We ran HSE06@PBE on BaSrZr2O6 [Amm2] (initial space group Cm) and found that its calculated smallest direct gap is 5.419 eV. We ran PBE0@PBE on InGa2Al3As6 [Cm] and found that its calculated smallest direct gap is 2.321 eV. We ran WC on Al6Sb5As [Pm] and found that its calculated smallest direct gap is 0.671 eV. We ran HSE06@PBE on Zr3Ge3N8 [R-3m] and found that its calculated smallest direct gap is 2.703 eV. When Sn2HfGeSi2N8 [Cm] (uniaxial [001] strain of +1.6%) is calculated with optB88-vdW, the calculated smallest direct gap is 0.988 eV. We ran rev-vdW-DF2 on SnPtS4 [C2/m] (uniaxial [001] strain of +3%) and found that its calculated smallest direct gap is 1.161 eV. We ran GGA-PBE on Ba2ZrTiO6 [P4/mmm] (+1.2% isotropic strain within the (001) plane) and found that its calculated smallest direct gap is 2.316 eV. We ran GGA-PBE on In2PAs [P-4m2] (under +1.2% shear between [110] and [001]) (remark: doubtful: the gap is so narrow that the bands may be crossed or inverted) and found that its calculated smallest direct gap is 0.143 eV. When Sr2TiSnO6 [I4/m] (+1.6% [001] uniaxial strain, lateral dimensions fixed) is calculated with GGA-PBEsol, the calculated smallest direct gap is 2.949 eV. When 4H-SnSe2 [P63mc] is calculated with HSE, the calculated smallest direct gap is 1.109 eV. When SnSe2 (P-3m1) is measured, the smallest direct gap is 1.62 eV (optical measurement). We ran PBE+D3(BJ) on MgCd7Se3Te5 [Cm] (+0.5% uniaxial strain along [010]) and found that its calculated smallest direct gap is 0.613 eV. We ran MS2 on TaNb2VO10 [Pm] (uniaxial [100] strain of +0.75%) and found that its calculated smallest direct gap is 2.382 eV. We ran LDA on Sc2In3AlN6 [Pm] (uniaxial [100] strain of +2%) and found that its calculated smallest direct gap is 1.594 eV. We ran MS2 on Na2O [Pn-3m] and found that its calculated smallest direct gap is 0.740 eV. When TiSiC2 [P3m1] (P = 3 GPa) is calculated with GLLB-SC, the calculated smallest direct gap is 2.283 eV. When InGa3Al2N6 [P3m1] is calculated with HSE06@PBE, the calculated smallest direct gap is 2.159 eV. We ran HSE06@PBE on zincblende InP [F-43m] and found that its calculated smallest direct gap is 1.242 eV. In experiments on it, the band gap is 1.34 eV (zincblende, 300 K, direct). We ran HSE06@PBE on InGaSe2 [R3m] (same cell size and shape as InGaS2) and found that its calculated smallest direct gap is 1.552 eV. When wurtzite AlSb [P63mc] (+2.4% isotropic strain within the (0001) plane) is calculated with WC, the calculated smallest direct gap is 0.525 eV. In experiments on unstrained AlSb (zincblende, F-43m), the smallest direct gap is 2.2 eV (300 K). When Cd4Te3Se [P-43m] (+3% biaxial strain in the (111) plane, other dimensions held) is calculated with LDA, the calculated smallest direct gap is 0.266 eV. When pyrochlore Y2Hf2O7 [Fd-3m] is calculated with GGA-PBE, the calculated smallest direct gap is 3.195 eV. We ran PBE0@PBE on InGaPAs [P3m1] and found that its calculated smallest direct gap is 1.739 eV. When a freestanding sheet of Mo2S3Se (uniaxial Δa/a_0 = +0.75%, with a the shortest lattice vector) is calculated with r²SCAN, the calculated smallest direct gap is 1.675 eV. We ran PBE+D3(BJ) on GaS [R-3m] (+2.4% biaxial strain parallel to (0001), zero out-of-plane strain) and found that its calculated smallest direct gap is 0.945 eV. As measured, GaS (3-layer polytype, R-3m) has a band gap of 2.55 eV (film, room-temperature photoluminescence).